Simulation summary

Lu4YNiCu2 (P4/mmm, no. 123); r²SCAN (remark: the magnetic order is undecided); largest local moment: 0.20 Bohr magnetons; saturation magnetization: 0.04 T; abs(P(EF)): 9 %; energy of the lowest non-ferromagnetic order relative to the ferromagnetic state: 4 meV per magnetic atom
CaFe2As2 (I4/mmm, no. 139); r²SCAN; largest local moment: 2.80 Bohr magnetons; saturation magnetization: 0.00 T; abs(P(EF)): 0.0 %; energy of the lowest non-ferromagnetic order relative to the ferromagnetic state: -140 meV per magnetic atom; vs experiment: ordered moment = 0.8 μB (for Fe)
TaS2 (P63/mmc); r²SCAN (remark: the magnetic order is undecided); largest local moment: 0.33 Bohr magnetons; saturation magnetization: 0.14 T; abs(P(EF)): 55 %; energy of the lowest non-ferromagnetic order relative to the ferromagnetic state: 1.4 meV per magnetic atom
V5Al (P-3m1, no. 164); r²SCAN; largest local moment: 1.52 Bohr magnetons; saturation magnetization: 0.00 T; abs(P(EF)): 0.0 %
CrVO4 (Cmmm, no. 65); r2SCAN+U; largest local moment: 2.22 Bohr magnetons; saturation magnetization: 0.60 T; abs(P(EF)): 100 %; energy of the lowest non-ferromagnetic order relative to the ferromagnetic state: 17 meV per magnetic atom; vs experiment: CrVO4 (CrVO4 type, Cmcm): ordered moment = 2.1 μB (for Cr, neutron diffraction)
LiGdReH6 (R3m, no. 160); r²SCAN (remark: the magnetic order is undecided); largest local moment: 6.95 Bohr magnetons; saturation magnetization: 1.07 T; energy of the lowest non-ferromagnetic order relative to the ferromagnetic state: 1 meV per magnetic atom
ScCr2Ga (Fm-3m, no. 225); r2SCAN+rVV10; largest local moment: 3.58 Bohr magnetons; saturation magnetization: 0.00 T; energy of the lowest non-ferromagnetic order relative to the ferromagnetic state: -641 meV per magnetic atom
Li2MoO3 (C2/m); r2SCAN+U; largest local moment: 1.01 Bohr magnetons; saturation magnetization: 0.00 T; energy of the lowest non-ferromagnetic order relative to the ferromagnetic state: -100 meV per magnetic atom
CoBe2As (P4/nmm, no. 129); r²SCAN (remark: the magnetic order is undecided); largest local moment: 0.42 Bohr magnetons; saturation magnetization: 0.00 T; abs(P(EF)): 0.0 %; energy of the lowest non-ferromagnetic order relative to the ferromagnetic state: -2 meV per magnetic atom
Sr4Al4Si4H3 (P3m1, no. 156); r²SCAN; largest local moment: 0.06 Bohr magnetons; saturation magnetization: 0.04 T; abs(P(EF)): 18 %
Ti2CuSb3 (P-4m2); r²SCAN (remark: the magnetic order is undecided); largest local moment: 0.19 Bohr magnetons; saturation magnetization: 0.05 T; abs(P(EF)): 14 %
YbNi (Pm-3m); r2SCAN+rVV10; largest local moment: 0.43 Bohr magnetons; saturation magnetization: 0.00 T; abs(P(EF)): 0.0 %; energy of the lowest non-ferromagnetic order relative to the ferromagnetic state: -23 meV per magnetic atom
Na2NiIrH6 (Fm-3m, no. 225); r²SCAN (remark: the magnetic order is undecided); largest local moment: 0.71 Bohr magnetons; saturation magnetization: 0.00 T; abs(P(EF)): 0.0 %; energy of the lowest non-ferromagnetic order relative to the ferromagnetic state: -2.4 meV per magnetic atom
KGdIrH6 (F-43m, no. 216); r²SCAN (remark: the magnetic order is undecided); largest local moment: 6.89 Bohr magnetons; saturation magnetization: 0.00 T; abs(P(EF)): 0.0 %; energy of the lowest non-ferromagnetic order relative to the ferromagnetic state: -2 meV per magnetic atom
Zr11Ga5 (Amm2); r²SCAN; largest local moment: 0.28 Bohr magnetons; saturation magnetization: 0.03 T; abs(P(EF)): 9 %; energy of the lowest non-ferromagnetic order relative to the ferromagnetic state: 5 meV per magnetic atom
CaMn2Sb2 (P-3m1); r2SCAN+rVV10; largest local moment: 4.22 Bohr magnetons; saturation magnetization: 0.00 T; vs experiment: ordered moment = 3.4 μB (for Mn, neutron diffraction)
UMoB2 (Pnma, no. 62); r²SCAN; largest local moment: 1.47 Bohr magnetons; saturation magnetization: 0.00 T; abs(P(EF)): 0.0 %; energy of the lowest non-ferromagnetic order relative to the ferromagnetic state: -16 meV per magnetic atom
Ba2Rh3Pt (R-3m, no. 166); r2SCAN+rVV10 (remark: the magnetic order is undecided); largest local moment: 0.19 Bohr magnetons; saturation magnetization: 0.05 T; abs(P(EF)): 38 %; energy of the lowest non-ferromagnetic order relative to the ferromagnetic state: 1 meV per magnetic atom
Gd2SnO2Br4 (P-3m1, no. 164); r2SCAN+rVV10; largest local moment: 6.85 Bohr magnetons; saturation magnetization: 0.00 T; energy of the lowest non-ferromagnetic order relative to the ferromagnetic state: -4 meV per magnetic atom
Zr2TiS4 (C2/m, no. 12); PBEsol (remark: the magnetic order is undecided); largest local moment: 0.33 Bohr magnetons; saturation magnetization: 0.05 T; abs(P(EF)): 34 %; energy of the lowest non-ferromagnetic order relative to the ferromagnetic state: 1 meV per magnetic atom
quaternary Heusler MnFeCoSi; r²SCAN; largest local moment: 2.82 Bohr magnetons; saturation magnetization: 1.08 T; abs(P(EF)): 98 %; energy of the lowest non-ferromagnetic order relative to the ferromagnetic state: 59 meV per magnetic atom; vs experiment: ordered moment = 2.22 μB (polycrystal, for Mn, 295 K, XMCD sum rules), saturation moment per atom = 0.925 μB (quaternary Heusler, Y-type (LiMgPdSn))
NaTiSb (P4/nmm); PBE; largest local moment: 0.62 Bohr magnetons; saturation magnetization: 0.14 T; abs(P(EF)): 3 %; energy of the lowest non-ferromagnetic order relative to the ferromagnetic state: 1 meV per magnetic atom
Mn5C2 (C2/c, no. 15); r²SCAN; largest local moment: 3.01 Bohr magnetons; saturation magnetization: 0.20 T; abs(P(EF)): 13 %; energy of the lowest non-ferromagnetic order relative to the ferromagnetic state: -97 meV per magnetic atom
ilmenite NiTiO3; r2SCAN+U; largest local moment: 1.66 Bohr magnetons; saturation magnetization: 0.00 T; energy of the lowest non-ferromagnetic order relative to the ferromagnetic state: -2 meV per magnetic atom; vs experiment: ordered moment = 2.25 μB (ilmenite, for Ni), saturation moment per atom = 0.446 μB (in a saturating field, 1.5 K, pulsed-field magnetisation)
Tl2MnVI6 (R-3, no. 148); r2SCAN+U; largest local moment: 4.64 Bohr magnetons; saturation magnetization: 0.25 T; energy of the lowest non-ferromagnetic order relative to the ferromagnetic state: 7 meV per magnetic atom
Ni2CoWO6 (R3, no. 146); r²SCAN (remark: the magnetic order is undecided); largest local moment: 2.48 Bohr magnetons; saturation magnetization: 0.34 T; energy of the lowest non-ferromagnetic order relative to the ferromagnetic state: -14 meV per magnetic atom
Mn2As2O7 (C2/m); r2SCAN+rVV10; largest local moment: 4.17 Bohr magnetons; saturation magnetization: 0.00 T; energy of the lowest non-ferromagnetic order relative to the ferromagnetic state: -13 meV per magnetic atom
NaMoO3 (Pm-3m); r2SCAN+rVV10 (remark: the magnetic order is undecided); largest local moment: 0.09 Bohr magnetons; saturation magnetization: 0.03 T; abs(P(EF)): 4 %; energy of the lowest non-ferromagnetic order relative to the ferromagnetic state: 1 meV per magnetic atom
ScSe (P-6m2, no. 187); r²SCAN; largest local moment: 0.46 Bohr magnetons; saturation magnetization: 0.25 T; abs(P(EF)): 18 %; energy of the lowest non-ferromagnetic order relative to the ferromagnetic state: 41.7 meV per magnetic atom
LaPb (Pmmm, no. 47); r²SCAN; largest local moment: 0.22 Bohr magnetons; saturation magnetization: 0.00 T; abs(P(EF)): 0.0 %; energy of the lowest non-ferromagnetic order relative to the ferromagnetic state: -10 meV per magnetic atom
YScFe4 (F-43m, no. 216); PBE; largest local moment: 1.83 Bohr magnetons; saturation magnetization: 0.75 T; abs(P(EF)): 27 %; energy of the lowest non-ferromagnetic order relative to the ferromagnetic state: 93 meV per magnetic atom
Li3VF6 (Pna21); r2SCAN+U (remark: the magnetic order is undecided); largest local moment: 1.53 Bohr magnetons; saturation magnetization: 0.23 T; energy of the lowest non-ferromagnetic order relative to the ferromagnetic state: 0.0 meV per magnetic atom